First-principles data

1T-HfSe₂ / r2SCAN+rVV10 / lowest Γ-point phonon frequency excluding acoustic modes (imaginary reported as negative): 106.0 1/cm
ordered Mg₀.₅Zn₀.₅Se (Pmn2₁, no. 31) / r²SCAN / directionally averaged hole effective mass (harmonic mean): 0.439 m0
perovskite KZnF₃ (Pm-3m, no. 221), +2% [001] uniaxial strain, lateral dimensions fixed / GGA-PBEsol / electron band mass: 0.44 m0
ordered Cd₀.₅Zn₀.₅S₀.₅Se₀.₅ (Pmm2, no. 25), at 1 GPa / GGA-PBE / directionally averaged hole effective mass (harmonic mean): 0.265 m0
hexagonal AgNiO₂ (P6₃/mmc, no. 194) / HSE03 / maximum site-projected spin moment: 1.205 μ_B; vs observed: AgNiO2 (2H hexagonal, charge-ordered sqrt3 x sqrt3 cell, P6322): ordered moment 1.522 μB (for Ni, 4 K, neutron powder diffraction)
TaSi₃C₄ (Cm, no. 8) / PET-OMat-S (machine-learned potential) / cell volume per atom: 11 Å³/atom
PdNi₇Ge₄Si₄ (Pm, no. 6), [001] axis strained uniaxially by +1.6% / GGA-PBEsol / cell volume per atom: 13 Å³/atom
CrMnTe2 (Imm2) / MACE-MPA-0 (machine-learned potential) (remark: without LO-TO splitting) / highest phonon wavenumber at q = 0 (without LO–TO splitting): 179 1/cm
CdSO₄ (Cmcm, no. 63), using the CaSO₄ cell parameters / DFT-LDA / calculated band-gap energy: 2.9 eV
CsCrP2Se7 (C2), at 2 GPa / GGA-PBE / lattice parameter along the a axis: 9.098 Å / length of lattice vector b: 9.953 Å / cell parameter along the c axis: 6.791 Å / crystal density: 4.363 g/cm³ / mean NN distance: 2.358 Å / smallest first-neighbour distance of phosphorus: 2.193 Å
ZrSiO4 (I41/amd), +1.5% biaxial strain in the (100) plane / r²SCAN (remark: doubtful) / electron band mass: 3.45 m0
ordered Ga₀.₅Al₀.₅Sb (C2/m, no. 12), (001)-plane biaxial strain: +2% / PET-OMAD-S (machine-learned potential) / total energy per atom referenced to zero strain: 3.962 meV atom⁻¹ / mean in-plane stress σ_∥ (positive = tensile): 1.423 GPa
Cd₄As₂S (P3m1, no. 156) / SevenNet-0 (machine-learned potential) (remark: without LO-TO splitting) / highest phonon wavenumber at q = 0 (without LO–TO splitting): 286 1/cm
ZrGe (Cmcm, no. 63) / GGA-PBEsol / N(E) within ~0.4 eV of E_F: 0.422 states/eV per atom
LiMnAs₂O₇ (C2, no. 5) / r²SCAN / maximum site-projected spin moment: 3.730 μ_B
Ba3N (P63/mcm) / GGA-PBEsol / lattice parameter along the a axis: 7.536 Å / crystal density: 4.171 g/cm³; vs observed: a = 7.642, c = 7.05 Å (experimental cell)
alpha-Si₃N₄ / PET-OMAD-S (machine-learned potential) / cell volume per atom: 11 Å³/atom; vs observed: volume 10.49 Å³/atom (diffraction)
Ba₂Ca₂MnF₁₀ (C2/m, no. 12) / PBE+U / calculated E_CBM − E_VBM over the mesh k-points only (may exceed the true E_g, taken as 0 if below 0.1 eV): 4.52 eV
Ag₃VF₈ (Cmcm, no. 63) / PBE+U / lattice parameter along the a axis: 7.091 Å / length of lattice vector b: 14.93 Å / cell parameter along the c axis: 7.244 Å
wurtzite InSb (P6₃mc, no. 186), (11-20)-plane biaxial strain: -1% / MACE-MPA-0 (machine-learned potential) / total energy per atom referenced to zero strain: 1.504 meV atom⁻¹ / mean in-plane stress σ_∥ (positive = tensile): -0.663 GPa
PdNiGe₂ (P2₁/m, no. 11), (001)-plane biaxial strain: +3% / GGA-PBEsol / maximum first-shell Ni–neighbour separation r_max: 2.969 Å / lattice strain Δd/d_0 of the (001) planes: -3.612 %
AgCuIn₄ (I422, no. 97) / GGA-PBE / lattice parameter along the a axis: 6.855 Å / cell parameter along the c axis: 5.565 Å / crystal density: 8.009 g/cm³ / mean NN distance: 2.883 Å
LuTaO₄ (P2₁, no. 4) / GGA-PBE (remark: doubtful) / directionally averaged hole effective mass (harmonic mean): 4.118 m0
ordered ReSe₁.₅Te₀.₅ (P3m1, no. 156) / PBE+D3(BJ) / cell volume per atom: 20 Å³/atom
Al₃PAsSb (P3m1, no. 156), [11-20] axis strained uniaxially by +1% / GGA-PBE / mean lateral strain ε_lat: -0.239 %
CuPtMn₂ (F-43m, no. 216) / WC (remark: not the ground state; doubtful) / N(E) within ~0.2 eV of E_F: 0.611 states/eV per atom / spin polarisation near the Fermi level: 6.64 %
CoBr₂, two-dimensional structure, +0.8% uniaxial strain along the shortest lattice vector / optB88-vdW / WF: 5.9 eV
Cd₂SnSe₃ (P-3m1, no. 164) / DFT-LDA / formation energy per atom: -0.5 eV per atom
WSSe (Pm, no. 6) / PBE+D3(BJ) / smallest first-neighbour distance of sulfur: 2.402 Å / maximum first-shell S–neighbour separation r_max: 2.418 Å
MoSSe (P-6m2, no. 187) / GFN1-xTB (tight binding) (remark: doubtful: it relaxed to a cell whose proportions differ from the given one's by over 8%) / lowest Γ-point phonon frequency excluding acoustic modes (imaginary reported as negative): 19.44 1/cm
CsBiMo₂O₈ (P-3m1, no. 164) / WC (remark: doubtful) / directionally averaged hole effective mass (harmonic mean): 2.008 m0
ordered InSe₀.₇₅S₀.₂₅ (P3m1, no. 156) / HSE / calculated minimum direct energy gap: 1.174 eV